Computed values

formula  space group  expt.  functional  result
TiCu2Sn  P4/mmm  -  PBEsol  E_f -0.16 eV per atom
HfZrNbTe₆  P3m1, no. 156  -  optPBE-vdW  cell volume per atom 30.5 A^3/atom
PtTe2  Fd-3m  PtTe2 (layered 1T, P-3m1): band gap 0.5 eV (monolayer, scanning tunneling spectroscopy)  MS-B86bl  calculated band gap 0.23 eV
Pb₃HgS₄  P4/mmm, no. 123  -  TASK  calculated band gap 0.00 eV